crystal & symmetry & method & calculated bandgap [eV] & expt. \\
\hline
C8H5N5 & P-1, no. 2 & HSE06 hybrid DFT & 4.36 & - \\
rutile titanium dioxide & - & GW (G0W0 from r2SCAN) & 3.38 & band gap = 3.02 eV (rutile) \\
LiHg2(NO3)2 & C2/m & r2SCAN meta-GGA & 0.00 & - \\
Ca2Au & Pnma, no. 62 & r2SCAN meta-GGA & 0.00 & - \\
K2SnSeS & P21/m, no. 11 & HSE06 hybrid DFT & 1.87 & - \\
TaOBr2Cl & C2/m & HSE06 hybrid DFT & 3.41 & - \\
Cs3Y3PuS8 & R-3m, no. 166 & HSE06 hybrid DFT & 1.99 & - \\
Na2Cu(SeO4)2 & P-1, no. 2 & HSE06 hybrid DFT & 4.15 & - \\
NiPdZn2 & P4/mmm & r2SCAN meta-GGA & 0.00 & - \\
Cs2AuBr7 & I4/mmm, no. 139 & r2SCAN+rVV10 & 1.36 & - \\
V4Pd5Pt4 & I4/m, no. 87 & r2SCAN meta-GGA & 0.00 & - \\
Ba2BiOsO6 & R-3, no. 148 & HSE06 hybrid DFT & 2.30 & - \\
Mg6Ge2Si & P-62m & HSE06 hybrid DFT & 0.00 & - \\
TiSnO4 & I41md, no. 109 & GW (G0W0 from r2SCAN) & 3.66 & - \\
rock-salt rubidium iodide & - & r2SCAN+rVV10 & 4.43 & band gap = 6.1 eV (rocksalt) \\
CaCeI4 & P2/m, no. 10 & r2SCAN+rVV10 & 0.00 & - \\